Computed values

Compound; Space group; Method; Remark; Result; measured
K2ZnZrSe4; F-43m; PBE; -; electron effective mass 0.49 m_e; -
AgLiO; P63/mmc; LDA; doubtful; density of states within about 0.2 eV of the Fermi energy 0.143 states/eV per atom; -
Ti3VSi8; Cm; PBE; -; density of states within about 0.4 eV of the Fermi energy 0.381 states/eV per atom; -
B2 CoFe; Pm-3m; MEAM (force field); -; bulk elastic modulus 215 GPa; bulk modulus 188 GPa (300 K)